Calculated properties

* AgHfS$_2$ (space group R3m, No. 160): WC theoretical band-gap energy 0.0 eV
* Ag2In2SeTe3 (space group C2), +1.2% biaxial strain in the (001) plane: B3LYP theoretical band-gap energy 1.3 eV
* ordered Ta$_{0.5}$Nb$_{0.5}$Se$_4$ (space group P422, No. 89): DFT (LDA) theoretical band-gap energy 0.0 eV
* ordered SnS$_{0.5}$Se$_{1.5}$, 2D form: DFT-r2SCAN theoretical band-gap energy 1.3 eV
* calcite-type AlBO3 (space group R-3c): GW (G0W0 from PBE) theoretical band-gap energy 8.5 eV
* Sc$_5$AlN$_6$ (space group C2/m, No. 12), (001) plane strained biaxially by +1%: DFT-PBEsol (remark: doubtful: the gap is so narrow that the bands may be crossed or inverted) theoretical band-gap energy 0.1 eV
* ScGeInTe$_4$, 2D form: DFT-r2SCAN theoretical band-gap energy 0.0 eV
* TiMoSe$_4$ (space group P-6m2, No. 187), +2.25% shear deformation between [0001] and [11-20]: PBE+D3(BJ) theoretical band-gap energy 0.0 eV
* ordered Hf$_{0.5}$Zr$_{0.5}$N (space group C2/m, No. 12): PW91 theoretical band-gap energy 0.0 eV
* Ga$_3$As$_2$Sb (space group Imm2, No. 44), (001) plane strained biaxially by +1.5%: DFT-r2SCAN theoretical band-gap energy 0.5 eV
* RbYS$_2$ (space group R-3m, No. 166), (11-20) plane strained biaxially by +2%: HSE06@PBE theoretical band-gap energy 3.4 eV [experiment: RbYS2 (R-3m): band gap = 4.04 eV (doped, band edge in photoluminescence excitation)]
* ZnSnSe$_2$ (space group P-6m2, No. 187): rev-vdW-DF2 theoretical band-gap energy 0.3 eV
* Pb$_2$SnO$_4$ (lead-tin yellow type I) (space group P4$_2$/mbc, No. 135), (100) plane strained biaxially by -1.2%: DFT-PBE theoretical band-gap energy 2.1 eV
* ZnCo$_2$S$_4$ (space group Fd-3m, No. 227): DFT-PBEsol theoretical band-gap energy 0.6 eV
* YScAlN$_3$ (space group P3m1, No. 156), ε = +2.4% along [1-100], all other strain components zero: DFT-PBE theoretical band-gap energy 0.3 eV
* ZrSn$_2$PtSe$_8$ (space group C2/m, No. 12), +3% shear deformation between [001] and [010]: DFT-r2SCAN theoretical band-gap energy 0.4 eV
* tetragonal Ru2PtAgAl intermetallic (space group I4mm, #107), with the lattice vectors of Ru2PtCuAl: DFT-PBEsol theoretical band-gap energy 0.0 eV
* In$_4$AlN$_2$As$_3$ (space group C2, No. 5): PBE+D3(BJ) theoretical band-gap energy 0.0 eV
* Li2TaNbO6 (space group R-3), +2.4% uniaxial strain along [1-100]: DFT-PBEsol theoretical band-gap energy 2.7 eV
* BaZrP2O8 (space group P-3m1): HSE06@PBE theoretical band-gap energy 6.1 eV
* HfZr3C4 (space group P-43m), on the lattice of HfSn3C4: DFT-PBE theoretical band-gap energy 0.4 eV
* MnFeCo$_3$Ni$_3$ (space group R-3m, No. 166), (0001) plane strained biaxially by +0.75%: DFT-PBEsol theoretical band-gap energy 0.0 eV
* CsSbP$_2$ (space group Fd-3m, No. 227): DFT-r2SCAN theoretical band-gap energy 0.0 eV
* Pt$_2$Ni$_2$SiGe$_3$ (space group Pm, No. 6), +3.6% strain applied along the [010] axis: RPBE theoretical band-gap energy 0.0 eV